β-AlGaO3 | MACE-MPA-0 (machine-learned potential) | mean atomic volume 10.2 A^3/atom
GeHfRh (P-62m) | r2SCAN | ΔH_f -0.94 eV/atom
orthorhombic InS | HSE06@PBE | theoretical band-gap energy 1.50 eV; vs lab value: band gap = 1.9 eV (single crystal, 300 K, optical measurements)
MgO2Zn (Cm), substitutional copper impurity at the zinc site (site 2 of 3), substitution level 1/9 | SevenNet-l3i5+D3(BJ) (machine-learned potential) | substitution energy E_sub 2.74 eV
O2Si, (0001) film, thickness ≈ 7 Å, Se substituted for the outermost O | LAK | ionization potential (IP) 6.79 eV
Nb3Ta3W2 (Pmmm) | PBEsol | mean atomic volume 17.0 A^3/atom
As3GaIn2 (I-4m2), (100) facet, thickness t = 6.3 Å | PBEsol | mean NN distance 2.555 Å | film thickness measured between the outermost atomic centers 4.818 Å | separation of the closest pair of atoms 2.468 Å
O2Sn, sheet | LAK | ionization potential (IP) 8.67 eV
CrMnTe2 (P-3m1) | PET-OMat-S (machine-learned potential) | mean atomic volume 23.2 A^3/atom
GeBiSbTe4 (R3m), sheet, 2 layers | rev-vdW-DF2 (remark: doubtful) | ionization potential (IP) 4.93 eV
HfN4Ti3 (P4/mmm), substitutional carbon impurity at the nitrogen site (next to 6 Ti), x_C = 12.5% | PBEsol | density of states within about 0.4 eV of the Fermi energy 0.379 states/eV per atom
LuRuS2 (R-3m), (11-20) facet, thickness t = 7.7 Å | PBE | mean NN distance 2.432 Å | film thickness measured between the outermost atomic centers 5.918 Å | separation of the closest pair of atoms 2.325 Å
Y2O3 (R-3c), (0001) surface, 7.6 Å film | optB86b-vdW | ionization potential (IP) 4.16 eV
Ta5AuS (F-43m), neutral S vacancy, 28-atom cell | PBE | average outward breathing displacement of the defect's nearest neighbours -0.094 Å | maximum host-atom displacement Δr_max 0.123 Å
AlBi2O6Sc (R3), neutral lithium in an interstitial position, 40-atom supercell, elemental reference states | PET-OMat-S (machine-learned potential) | energy of formation 0.05 eV
AgGa2 (P4/mmm), neutral silver vacancy, 24-atom simulation cell, Ga-rich chemical potentials | PBE | energy of formation 0.28 eV
CCr2NNb2 (P4mm), substitutional manganese impurity at the chromium site (next to 1 N), substitution level 1/8 | LDA (remark: doubtful) | cell parameter a 3.019 Å | lattice parameter c 7.160 Å | d_avg (doped site to nearest atom) 1.925 Å | change in average atomic volume -0.286 %
GeNiPtSi (Pmn21), (100) facet, thickness t = 3.6 Å | PBEsol | surface energy per unit area 1.40 J/m^2
Sb2Te3 (R-3m) | HSE03 | theoretical band-gap energy 0.00 eV; vs lab value: band gap = 0.3 eV (tetradymite, 298 K)
ZrSiC2 (P63mc), (11-20) surface, 5.0 Å film | PBE | E_vac − E_CBM 3.62 eV
Pt5Ru3 (C2/m), neutral ruthenium vacancy (next to 5 Pt and 7 Ru), 24-atom simulation cell | PBEsol | average outward breathing displacement of the defect's nearest neighbours -0.017 Å | maximum host-atom displacement Δr_max 0.056 Å
PtSi2Zr (Pmn21), (100) facet, thickness t = 8.1 Å | MACE-MPA-0 (machine-learned potential) | surface energy per unit area 1.21 J/m^2
As5Ga6P (P3m1), substitutional indium impurity at the gallium site (site 1 of 6), substitution level 1/18 | PET-OMat-S+D3(BJ) (machine-learned potential) | substitution energy E_sub 0.25 eV
B2FeNi (Amm2), (010) facet, thickness t = 4.3 Å | RPBE | vacuum work function 4.32 eV
CoPt (Pmma), (001) facet, thickness t = 9.1 Å | MACE-MPA-0 (machine-learned potential) | surface energy per unit area 1.76 J/m^2
Al5Ni2 (I4/mmm), substitutional zinc impurity at the aluminum site (4-fold site), x_Zn = 10% | PBEsol | density of states within about 0.4 eV of the Fermi energy 0.357 states/eV per atom
RbKH2 (R-3m), Ba substituting for K, 1 in 7 | r2SCAN+D3(BJ) (remark: doubtful) | net μ_spin per cell 0.480 μ_B | maximum site-projected spin moment 0.076 μ_B
Li2O (Fm-3m), (111) facet, thickness t = 13.2 Å | r2SCAN | ionization potential (IP) 4.15 eV
GeSnTe2 (Cm), (010) facet, thickness t = 4.3 Å | PBEsol | ionization potential (IP) 4.42 eV
CHf2N2Ti (P-3m1) | PBE | cell parameter a 3.185 Å | lattice parameter c 7.725 Å
matlockite (ClFPb) (P4/nmm), (100) facet, thickness t = 8.1 Å | RPBE | theoretical direct gap E_g,dir 3.889 eV; vs lab value: bulk ClFPb (P4/nmm): band gap = 5.2 eV (single crystal, reflection spectroscopy)
N2NbTa (P-6) | PBE | density 10.90 g/cm3 | mean NN distance 2.093 Å | cell parameter a 5.229 Å | lattice parameter c 5.828 Å | mean nearest-neighbour (NN) distance of niobium for a coordination number of 3 2.095 Å